Q: What does MACE-MPA-0 (machine-learned potential) give for orthorhombic Fe2Mn2N [Pmma]?
A: The bulk modulus K is 155 GPa.

Q: What does SevenNet-0 (machine-learned potential) give for tetragonal Co3Rh3WTa [P-4m2]?
A: The bulk modulus K is 217 GPa.

Task: estimate the PET-OMat-S (machine-learned potential) result for hexagonal PtMg2 [P6222].
Answer: bulk modulus K 77 GPa

Task: estimate the MACE-MPA-0 (machine-learned potential) result for monoclinic In2Ag2SSe3 [C2].
Answer: bulk modulus K 42 GPa

Q: What does SevenNet-l3i5 (machine-learned potential) give for TiMoN2 [R-3m]?
A: The bulk modulus K is 350 GPa.

Task: estimate the PET-OMat-S (machine-learned potential) result for rhombohedral V2Nb3CN4 [R-3m].
Answer: bulk modulus K 275 GPa

Task: estimate the CHGNet 0.3.0 (machine-learned potential) result for PdFe [P4/mmm] (on the lattice of NiFe).
Answer: bulk modulus K 485 GPa

In the lab, CoAl (Pm-3m) shows a bulk modulus of 162 GPa.
Q: What does DFT (PBEsol) give for B2 CoAl [Pm-3m]?
A: The bulk modulus K is 195 GPa.

Task: estimate the MACE-MPA-0 (machine-learned potential) result for orthorhombic In3Ag3Sb2 [Pmm2].
Answer: bulk modulus K 39 GPa

Q: What does PET-OMat-S (machine-learned potential) give for CuPt2FeO4 [C2/m] (remark: doubtful: it relaxed to a cell whose proportions differ from the given one's by over 8%)?
A: The bulk modulus K is 152 GPa.

Task: estimate the SevenNet-l3i5 (machine-learned potential) result for MgCdZnSe3 [P3m1].
Answer: bulk modulus K 47 GPa

Task: estimate the SevenNet-0+D3(BJ) (machine-learned potential) result for orthorhombic SnGeSi2O8 [Cmm2].
Answer: bulk modulus K 231 GPa